{"compound": "trigonal Cd2SeTe", "space_group": "P3m1", "system": "point defect Sb_Te, 1 in 9", "method": "SevenNet-l3i5+D3(BJ) (machine-learned potential)", "substitutional energy [eV]": 1.17}
{"compound": "monoclinic Bi4S3Te3 (010) surface", "space_group": "Cm", "system": "6.3 Å film", "method": "MACE-MPA-0 (machine-learned potential)", "remark": "doubtful: the cell's symmetry or starting geometry may have kept it from a lower structure", "E_surf [J m⁻²]": 0.35}
{"compound": "orthorhombic Mg2BiSb3O12", "space_group": "Cmm2", "method": "SevenNet-l3i5 (machine-learned potential)", "E_f [eV per atom]": -1.62}
{"compound": "Ga7Te10", "space_group": "R32", "method": "DFT (r2SCAN)", "cell length a [Å]": 14.58, "unit-cell parameter c [Å]": 18.03, "observed": "a = 14.323, c = 17.855 Å (diffraction)"}
{"compound": "orthorhombic Ir3Pt", "space_group": "Pmmn", "method": "DFT (PBEsol)", "average volume per atom [Å^3/atom]": 14.3}
{"compound": "monoclinic Ge3Si (110) surface", "space_group": "C2/m", "system": "7.6 Å film, hydrogen-capped", "method": "DFT (PBEsol)", "slab thickness between the outermost non-H nuclei [Å]": 7.572, "minimum interatomic distance excluding H atoms [Å]": 2.349}
{"compound": "orthorhombic WMoSi4 (010) surface", "space_group": "Pmmn", "system": "15.7 Å film", "method": "DFT (LDA)", "remark": "doubtful: it includes the strain energy of another functional's geometry", "E_surf [J m⁻²]": 2.73}
{"compound": "trigonal Ga2AlPSb2", "space_group": "P3m1", "system": "point defect V_Sb (q = 0) (next to 3 Al and 1 Ga), 24-atom cell", "method": "DFT (PBEsol)", "D(E) averaged from about 0.4 eV below to about 0.4 eV above EF [states/eV per atom]": 0.156}
{"compound": "bulk Janus 2H-MoSSe", "method": "r2SCAN+D3(BJ)", "cell length a [Å]": 3.234, "unit-cell parameter c [Å]": 12.65}
{"compound": "orthorhombic FeNiF4 (010) surface", "space_group": "Cmmm", "system": "10.1 Å film", "method": "DFT (PBEsol)", "E_surf [J m⁻²]": 0.40}
{"compound": "SnPt2S3Se3", "space_group": "Cm", "system": "sheet, 1 layer", "method": "DFT (LDA)", "calculated direct band gap [eV]": 1.375}
{"compound": "monoclinic Hf2ZrTiSi4", "space_group": "Pm", "system": "under +4.5% of biaxial strain in the (001) plane (on the ordered crystal's own axes)", "method": "DFT (PBEsol)", "D(E) averaged from about 0.4 eV below to about 0.4 eV above EF [states/eV per atom]": 0.338}
{"compound": "LiH", "space_group": "Fm-3m", "system": "(110) surface, 7.0 Å film", "method": "DFT (PBE)", "E_surf [J m⁻²]": 0.73}
{"compound": "orthorhombic W3GeSi5", "space_group": "Imm2", "method": "PET-MAD-S 1.6 (machine-learned potential)", "remark": "without LO-TO splitting", "top zone-centre optical mode [cm^-1]": 450}
{"compound": "rhombohedral GaAlSb2 (11-20) surface", "space_group": "R3m", "system": "13.0 Å film", "method": "DFT (PBE)", "remark": "doubtful: it includes the strain energy of another functional's geometry", "E_surf [J m⁻²]": 0.50}
{"compound": "tetragonal ZrTi3Li4", "space_group": "I4mm", "method": "DFT (PBEsol)", "crystal density [g cm⁻³]": 2.895, "mean nearest-neighbour (NN) spacing [Å]": 2.823, "cell length a [Å]": 4.059, "unit-cell parameter c [Å]": 18.28, "average distance between Zr and its 12 nearest neighbours [Å]": 2.966, "average distance between Ti and its 12 nearest neighbours [Å]": 2.944}
{"compound": "monoclinic Sc5AlIn2N8", "space_group": "P2", "method": "DFT (PBEsol)", "me* [mₑ]": 0.45}
{"compound": "orthorhombic GaAl2P2N (100) surface", "space_group": "Imm2", "system": "5.4 Å film", "method": "DFT (PBEsol)", "electron affinity [eV]": 4.88}
{"compound": "tetragonal Mg4Sb2O (001) surface", "space_group": "I4/mmm", "system": "7.2 Å film", "method": "HSEsol", "calculated bandgap energy [eV]": 0.00}
{"compound": "trigonal GaAlBi2 (11-20) surface", "space_group": "P3m1", "system": "11.2 Å film", "method": "DFT (PBE)", "remark": "doubtful: it includes the strain energy of another functional's geometry", "E_surf [J m⁻²]": 0.30}
{"compound": "monoclinic MgZnO2 (010) surface", "space_group": "Cm", "system": "6.6 Å film", "method": "HSE06@PBE", "calculated bandgap energy [eV]": 3.81, "observed": "MgZnO2 (alloy, P63mc): band gap = 4.5 eV (film)"}
{"compound": "orthorhombic CoP (100) surface", "system": "12.5 Å film", "method": "MS2", "remark": "doubtful: it includes the strain energy of another functional's geometry", "E_surf [J m⁻²]": 2.20}
{"compound": "orthorhombic PdAuSn8", "space_group": "C222", "method": "PET-OMat-S (machine-learned potential)", "lowest q = 0 optical phonon frequency ν_opt (minus sign if imaginary) [cm^-1]": 33.50}
{"compound": "monoclinic PtNiGe2 (010) surface", "space_group": "P21/m", "system": "7.2 Å film", "method": "DFT (PBEsol)", "mean nearest-neighbour (NN) spacing [Å]": 2.367, "height difference between the highest and lowest nuclei in the film [Å]": 5.546, "closest atom–atom distance [Å]": 2.305}
{"compound": "AgFeAs", "space_group": "P4/nmm", "system": "(001) surface, 18.3 Å film", "method": "DFT (LDA)", "remark": "doubtful", "D(E) averaged from about 0.2 eV below to about 0.2 eV above EF [states/eV per atom]": 0.459}
{"compound": "cubic KH (001) surface", "space_group": "Fm-3m", "system": "11.2 Å film", "method": "r2SCAN+D3(BJ)", "remark": "doubtful: the cell, or its vacuum, may be too small for this result", "calculated direct band gap [eV]": 4.066}
{"compound": "tetragonal Pd2Si", "space_group": "I4/mmm", "system": "point defect Pt_Pd, under +1.5% of biaxial strain in the (001) plane, 1 in 16", "method": "DFT (PBEsol)", "D(E) averaged from about 0.4 eV below to about 0.4 eV above EF [states/eV per atom]": 0.411}
{"compound": "AsP", "system": "slab cut parallel to the (11-20) plane, about 9 Å thick, with Si for the outermost As", "method": "DFT (PBEsol)", "mean nearest-neighbour (NN) spacing [Å]": 2.304, "thickness excluding van der Waals radii [Å]": 7.081, "substituent–host nearest-neighbor distance in the film [Å]": 2.264}
{"compound": "tetragonal YRu2P2 (100) surface", "space_group": "I4/mmm", "system": "10.0 Å film", "method": "DFT (PBE)", "D(E) averaged from about 0.2 eV below to about 0.2 eV above EF [states/eV per atom]": 0.489}
{"compound": "GaAlO3", "system": "point defect Sn_Ga in a sheet, 1 in 7", "method": "r2SCAN+rVV10", "remark": "doubtful: the moment doesn't fit the electron count, so bands are partly filled on this k-mesh", "total spin moment per cell [Bohr magnetons]": 0.778, "largest single-site spin moment (m_max) [Bohr magnetons]": 0.136}
{"compound": "monoclinic FeTi2S4", "space_group": "C2/m", "method": "DFT (LDA)", "cell length a [Å]": 12.13, "b-axis lattice constant [Å]": 3.297, "unit-cell parameter c [Å]": 5.621, "crystal density [g cm⁻³]": 4.636, "mean nearest-neighbour (NN) spacing [Å]": 2.278, "lattice parameter β (conventional cell) [deg]": 116.9, "observed": "FeTi2S4 (heideite, C2/m): density = 3.95 g/cm³"}
{"compound": "trigonal HfW5N6 (10-10) surface", "space_group": "P-31m", "system": "8.6 Å film", "method": "DFT (PBE)", "D(E) averaged from about 0.2 eV below to about 0.2 eV above EF [states/eV per atom]": 0.519}